{"compound": "Pd5InSb", "space_group": "P4/mmm", "method": "DFT-r2SCAN", "B0 [GPa]": 149}
{"compound": "NiRh3B3", "space_group": "R-3", "method": "DFT-r2SCAN", "density of electronic states at εF [per eV per atom]": 0.31}
{"compound": "K3Na2TiF9", "space_group": "P-3m1", "method": "DFT-r2SCAN", "convex hull distance ΔE_hull [meV/atom]": 34, "cohesion energy [eV per atom]": 4.42, "ρ_calc [g/cm³]": 2.78}
{"compound": "Ag3PuF8", "space_group": "C2/m", "method": "DFT-r2SCAN", "Pu–F nearest-neighbor distance [angstrom]": 2.22, "Ag–F nearest-neighbor distance [angstrom]": 2.26}
{"compound": "ordered Mg0.5Zn2.5Ag2", "space_group": "P4/mmm", "method": "DFT-r2SCAN", "formation energy [eV per atom]": -0.04}
{"compound": "bismuth tellurochloride", "space_group": "P3m1", "method": "r2SCAN+rVV10 shifted to the HSE06 gap", "calculated absorption onset energy minus bandgap [eV]": 0.28, "photon energy hν at the 10 per micron onset of direct absorption [eV]": 2.56, "direct-transition absorption coefficient α(589 nm) [per μm]": 0.84, "η_max of an ideal 0.5 μm thick solar cell (direct transitions only) [%]": 18.6}
{"compound": "K2Y2PuS6", "space_group": "C2/m", "method": "r2SCAN+rVV10", "electron DOS effective mass [m_e]": 8.0, "NC (300 K) [per cm³]": 5.7e+20, "energy separation to the next conduction band of the same spin [eV]": 0.15, "energy of the opposite-spin conduction band minimum above the CBM [eV]": 1.07, "effective mass of holes [m_e]": 1.5, "valence band DOS mass [m_e]": 1.2}
{"compound": "inverse Heusler Fe2MnGa", "method": "r2SCAN + spin-orbit coupling", "orbital magnetic moment of manganese with spins along the a axis [Bohr magnetons]": 0.008}
{"compound": "Mg2Pd3Sn2", "space_group": "R3m", "method": "DFT-r2SCAN", "Mg–Pd nearest-neighbor distance [angstrom]": 2.69, "Pd–Sn nearest-neighbor distance [angstrom]": 2.72}
{"compound": "ordered W0.5Mo0.5S2", "space_group": "Cmm2", "method": "DFT-HSE06", "calculated lowest direct bandgap [eV]": 2.18, "calculated electronic band gap Eg with SOC included [eV]": 1.49, "calculated lowest direct bandgap including spin-orbit interaction [eV]": 1.99, "observed": "W0.5Mo0.5S2 (alloy, P63/mmc): smallest direct gap 1.92 eV (80 K, reflectance), band gap 1.4 eV (photoluminescence at ambient conditions)"}
{"compound": "Ca3ScPt4", "space_group": "P4/mmm", "method": "DFT-r2SCAN", "plasma frequency ωp [eV]": 4.93, "rms electron group velocity at EF [×10⁵ m/s]": 7.21, "ρλ [×10⁻¹⁶ Ω m²]": 15.9, "minimum unscreened plasma frequency [eV]": 4.48, "ωp,max [eV]": 5.14, "ρλ product along the best axis [×10⁻¹⁶ Ω m²]": 14.7}
{"compound": "Co2IrGa", "space_group": "F-43m", "method": "DFT-HSE06", "calculated VBM–CBM gap [eV]": 0.00}
{"compound": "Li4HfS4", "space_group": "C2/m", "method": "DFT-HSE06", "calculated lowest direct bandgap [eV]": 2.32, "calculated electronic band gap Eg with SOC included [eV]": 2.32, "calculated lowest direct bandgap including spin-orbit interaction [eV]": 2.32}
{"compound": "calcium ferrite-type strontium scandate", "method": "DFT-r2SCAN", "hole effective mass along the a axis [m_e]": 2.1, "mh* (∥ c) [m_e]": 2.1, "effective hole mass parallel to b [m_e]": 3.3}
{"compound": "Y3Bi2As", "space_group": "I4/mmm", "method": "r2SCAN+rVV10", "Fermi-level DOS projected onto Y 4d orbitals (per eV per Y atom)": 0.14, "Fermi-level DOS projected onto Bi 6s orbitals (per eV per Bi atom)": 0.001, "Fermi-level DOS projected onto Bi 6p orbitals (per eV per Bi atom)": 0.10, "Fermi-level DOS projected onto As 4s orbitals (per eV per As atom)": 0.00, "Fermi-level DOS projected onto As 4p orbitals (per eV per As atom)": 0.047}
{"compound": "CoMnCrO4", "space_group": "Imma", "method": "r2SCAN+U", "volume [Å³/atom]": 10.3}